Calculated properties

When Na3HgF6 (R3) is calculated with r2SCAN+SOC (remark: doubtful: the average over energy may be far from the value at the Fermi level itself, and can even change the other way), the mean density of states in a window of roughly ±0.2 eV centred on EF is 1.023 states/eV per atom. When Tl2SiSe3 (P-1, triclinic) is calculated with DFT-PBEsol, the relative permittivity εr (electronic contribution, averaged over directions) is 9.148 and the direction-averaged n(0) is 3.025. We ran SevenNet-l3i5 (machine-learned potential) on intermetallic Hf4ZrCu (P4/mmm, tetragonal) and found that its E_f is -0.06 eV atom⁻¹. We ran DFT-PBEsol on rubidium yttrium sulfide (RbYS2) (R3m, rhombohedral) and found that its calculated E_gap is 2.30 eV. Experiment gives RbYS2 (R-3m) a band gap of 4.04 eV (doped, band edge in photoluminescence excitation). We ran PET-OMAD-S (machine-learned potential) on cubic SnTe and found that its polycrystalline shear modulus in the Voigt-Reuss-Hill approximation is 21.67 GPa, its Hill Young's modulus EH is 55.76 GPa, its C11 is 123.2 GPa, its C12 is 3.70 GPa, its C44 is 9.21 GPa and its Poisson's ratio (Voigt–Reuss–Hill average) is 0.286. Experimentally, SnTe (Fm-3m) has a shear modulus of 20.8 GPa (isotropic average of measured elastic constants), a Young's modulus of 51.2 GPa (ultrasonic pulse echo), a C11 of 112.5 GPa (298 K), a C12 of 7.5 GPa (298 K), a C44 of 9.69 GPa (298 K) and a Poisson's ratio of 0.267 (isotropic average of measured elastic constants). We ran SevenNet-0 (machine-learned potential) on thallium indium chloride (TlInCl3) (R3, rhombohedral) and found that its E_f is -1.13 eV atom⁻¹. When intermetallic Sr5CaAg4Zn2 (C2/m, monoclinic) is calculated with PET-OMAD-S (machine-learned potential), the E_f is -0.20 eV atom⁻¹. When Ag2CdSiS2Se2 (Fmm2, orthorhombic) is calculated with DFT-r2SCAN, the hole effective mass (harmonic mean over directions) is 0.718 m_e. When TiSi2C3 (P3m1) is calculated with PET-OMAD-S (machine-learned potential), the mean atomic volume is 11.2 Å³/atom. When ilmenite-type CaSnO3 is calculated with PET-OMat-S (machine-learned potential), the mean atomic volume is 13.9 Å³/atom. In experiments on it, the volume is 13.29 Å³/atom (diffraction). When CuSe2 (P63/mmc) is calculated with DFT-HSE06, the mean atomic volume is 20.9 Å³/atom. Measurements on CuSe2 (Pnnm) find a volume of 19.43 Å³/atom (diffraction). When SbInSe2 (R3m) (on the lattice of AlInSe2) is calculated with DFT-r2SCAN (remark: without LO-TO splitting), the maximum zone-center phonon frequency (no LO-TO splitting) is 190 cm⁻¹. We ran DFT-PBEsol on Zn4SeSPo2 (I-4) (+2% uniaxial strain along [110]) and found that its calculated min. direct gap is 0.340 eV. When Y2Au2Sn (Immm) is calculated with DFT-r2SCAN (remark: without LO-TO splitting), the maximum zone-center phonon frequency (no LO-TO splitting) is 169 cm⁻¹. We ran PET-OMat-S (machine-learned potential) on Cs2Al2As2S (C2/m, monoclinic) and found that its lowest q = 0 optical phonon frequency ν_opt (minus sign if imaginary) is 40.59 cm⁻¹. We ran DFT-PBEsol on VGeBi (I4mm) and found that its C13 is 51.65 GPa, its C33 is 99.42 GPa, its C44 is 42.00 GPa, its Poisson's ratio (Voigt–Reuss–Hill average) is 0.272, its polycrystalline longitudinal elastic wave velocity vl is 3.928 km s⁻¹ and its polycrystalline shear wave velocity is 2.199 km s⁻¹.